rhombohedral ZnIn2SnO6 (space group R-3) | r2SCAN | volume per atom 12.4 A^3/atom
CuO (space group P42/mmc), -2.4% uniaxial strain along [100], other dimensions held | PBEsol+DMFT | largest long-lived d-shell local moment in the paramagnetic state 0.833 μ_B | largest instantaneous d-shell magnetic moment 0.939 μ_B
rhombohedral Se4O9 (space group R-3) | LDA | volume per atom 12.0 A^3/atom
tetragonal Sr2CuZnN (space group P4/mmm) | vdW-DF3-opt2 | calculated band-gap energy 0.00 eV
CdSe (space group Fm-3m), -2.4% biaxial strain in the (110) plane | HSE06 | volume per atom 22.4 A^3/atom; vs measured: unstrained CdSe (P63mc): volume = 28.05 Å³/atom (diffraction)
tetragonal TaVWRu (space group P4mm), uniaxial strain ∥ [110]: -4.5% | rev-vdW-DF2 | near-Fermi-level density of states (DOS, window half-width ≈ 0.2 eV) 0.508 states/eV per atom | avg. Fermi velocity vF 3.358 10⁵ m/s | E_strained − E_unstrained 26.57 meV/atom | σ_uniaxial (tensile > 0) -12.21 GPa
monoclinic zinc selenide (space group Cm) | HSE06 | volume per atom 23.2 A^3/atom; vs measured: ZnSe (F-43m): volume = 22.76 Å³/atom (diffraction)
rhombohedral In4AlSb5 (space group R3m) | BLYP+D3(BJ) | formation enthalpy -0.08 eV atom⁻¹
SrGe4O9 (space group C2) | HISS | Debye temperature from elastic constants 506.5 K
ZrTiV2O8 (space group P1) | PBEsol | volume per atom 10.4 A^3/atom
HgZn3S4 (space group Cm) | MACE-MPA-0 (machine-learned potential) | minimum optical phonon frequency ω_min at the Γ point (imaginary modes negative) 38.66 cm⁻¹
cubic RuCuP (space group F-43m), using the RuPdP cell parameters | r2SCAN | mean distance to the closest neighbouring atom 2.407 Å | Cu-site bond length averaged over the 4 nearest neighbours 2.407 Å
orthorhombic LaZnAl (space group Imm2), biaxial ε∥ = -1%, (001) plane | HSE06 | calculated band-gap energy 0.00 eV
rhombohedral Sc2ZnSnO6 (space group R3), uniaxial strain ∥ [0001]: -1% | PBEsol+U | calculated direct gap Eg,dir 3.409 eV
tetragonal HfNb3Ru2Zn2 (space group I4mm) | HSE06 | B0 173 GPa
orthorhombic La2PtCu (space group Amm2) | MACE-MPA-0 (machine-learned potential) | B0 57 GPa